DFT results

r2SCAN+U+rVV10 gives CoO2 (Pnnm) a net moment of 0.33 μB per atom.

GGA-PBE gives orthorhombic Ta1 Te5 (Cmcm) a net moment of 0.00 μB per atom.

r2SCAN+D3 gives triclinic arsenic pentachloride (P1) a net moment of 0.00 μB per atom.

r²SCAN gives KCoN (Pnma) a net moment of 0.00 μB per atom.

r2SCAN+U predicts that Ni2O2(OH) (C2/m) has a net moment of 0.17 μB per atom.

r²SCAN gives cubic Cl6 Mn1 Rb2 (Fm-3m) a net moment of 0.00 μB per atom.

r²SCAN gives trigonal cobalt (P-3m1) a net moment of 1.81 μB per atom. Experiment gives Co (P63/mmc) a saturation moment per atom of 1.715 μB (single crystal, Magnetic balance from -183 degC up).

r²SCAN predicts that orthorhombic copper germanide has a net moment of 0.00 μB per atom.

r2SCAN+rVV10 gives trigonal Ag1 Bi1 Se3 Sn1 (P3m1) a net moment of 0.00 μB per atom.

GGA-PBE gives tetragonal Ca1 N2 Ti1 (P4/nmm) a net moment of 0.00 μB per atom.

GGA-PBE predicts that hexagonal Al3 B1 C1 (P63/mmc) has a net moment of 0.00 μB per atom.

rev-vdW-DF2 gives orthorhombic Lu4 O4 Se1 Te1 (Cmmm) a net moment of 0.00 μB per atom.

r2SCAN+rVV10 predicts that triclinic Cu1 Fe2 K3 O5 (P1) has a net moment of 0.00 μB per atom.

GGA-PBE gives orthorhombic Cl3 N1 Zr1 (Immm) a net moment of 0.00 μB per atom.

GGA-PBE predicts that tetragonal Ge2 Ho1 Nb1 Ru4 (I41/amd) (remark: 4f moments left out) has a net moment of 0.00 μB per atom.

r²SCAN gives orthorhombic As1 Fe1 Se1 (Pmn21) a net moment of 0.00 μB per atom.

vdW-DF3-opt2 gives InSe (C2/m) a net moment of 0.00 μB per atom.

r2SCAN+U predicts that monoclinic Li1 O6 Si2 V1 (C2/c) has a net moment of 0.00 μB per atom.

r²SCAN predicts that RbMgBe3F9 (R3) has a net moment of 0.00 μB per atom.

HSE gives cubic Be2 Cs2 O3 (I213) a net moment of 0.00 μB per atom.

r2SCAN+rVV10 gives monoclinic Ba1 F5 La1 (C2/c) a net moment of 0.00 μB per atom.

optB88-vdW predicts that trigonal Se6 Sn1 Zr2 (P-31m) has a net moment of 0.00 μB per atom.

r2SCAN+rVV10 gives hexagonal nickel carbodiimide (P63/mmc) a net moment of 0.00 μB per atom.

r²SCAN gives Ti3VC3N (Pm-3m) a net moment of 0.00 μB per atom.